[r2SCAN+rVV10] C₂HgN₂ (space group I4̄2d), pressure: 1 GPa: atomic volume = 18 Å3/atom [measured: C2HgN2 (I-42d) at ambient pressure: volume = 20.64 Å³/atom (diffraction)]
[r2SCAN+D3(BJ)] VMgCaI₆ (space group P312): atomic volume = 36 Å3/atom
[optPBE-vdW] antiperovskite Sr3SnO (space group Pm-3m), +0.8% uniaxial strain along [001]: atomic volume = 28 Å3/atom
[DFT-HSE06] Ga₄N₃As (space group Cm): atomic volume = 14 Å3/atom
[DFT-PBEsol] barium fluosilicate (space group Fm3̄m), (001) in-plane biaxial strain of +1.5%: atomic volume = 20 Å3/atom [measured: unstrained BaSiF6 (R-3m): volume = 13.08 Å³/atom (diffraction)]
[DFT-r2SCAN] mercuric molybdate (space group C2/c): atomic volume = 14 Å3/atom [measured: volume = 13.58 Å³/atom (diffraction)]
[HSE12s] GaAuSe₂O₈ (space group C2/m): atomic volume = 16 Å3/atom
[Stillinger-Weber (force field)] 9R-zinc monosulfide: atomic volume = 20 Å3/atom [measured: ZnS (10-layer polytype, P63mc): volume = 19.76 Å³/atom (diffraction)]
[optPBE-vdW] Ag₃SbS₂Se₂ (space group C2): atomic volume = 26 Å3/atom
[r2SCAN+D3(BJ)+SOC] copper trifluoride (space group P6₃22): atomic volume = 11 Å3/atom
[DFT-HSE06] AlTa₈ (space group I4/mmm), (001) in-plane biaxial strain of -1%: atomic volume = 18 Å3/atom
[DFT (LDA)] TlYSe₂ (space group P6₃/mmc): atomic volume = 27 Å3/atom